Calculations on Al₂NP (R3m) (-1% biaxial strain in the (0001) plane) with PET-OMat-S+D3(BJ) (machine-learned potential) yield a V/N of 14.6 Å³/atom.
With PET-MAD-S 1.6 (machine-learned potential), we obtain for cubic SeZn a V/N of 22.7 Å³/atom. As measured, SeZn (F-43m) has a volume of 22.76 Å³/atom (diffraction).
With DFT-r2SCAN, we obtain for TiMo (Cmmm) (-1.6% uniaxial strain along [010]) a density of states within about 0.2 eV of the Fermi energy of 1.194 states/eV per atom and an avg. Fermi velocity vF of 4.419 10⁵ m/s.
With DFT (LDA), we obtain for Al₄Ni₃ (C2/m) (-1% uniaxial strain along [010]) a V/N of 13.4 Å³/atom.
Calculations on Bi3SbTe6 (Pm) (+1.2% uniaxial strain along [100]) with rev-vdW-DF2 yield a strain energy per atom of 0.705 meV atom⁻¹ and a longitudinal stress in uniaxial tension (+) or compression (−) of 0.552 GPa.
Calculations on AuNaO (Pnma) (at 8 GPa) with DFT-r2SCAN yield a unit-cell edge length a of 6.837 Å, a unit-cell parameter b of 2.925 Å, a c-axis length of 7.925 Å, a volumetric mass density of 9.889 g/cm³, an average nearest-neighbor distance of 2.164 Å and an average nearest-neighbor distance at the 3-coordinate Au site of 2.303 Å.
Calculations on ClCs (Pm3̄m) with GW (G₀W₀@LDA) yield a calculated minimum direct band gap of 7.787 eV. As measured, it has a band gap of 8.3 eV (ClCs type, mostly low-temperature values).
Calculations on AlGaAs2 (Cm) (Cm order with 50% unlike pairs) with DFT-PBEsol yield a formation energy of -0.36 eV atom⁻¹.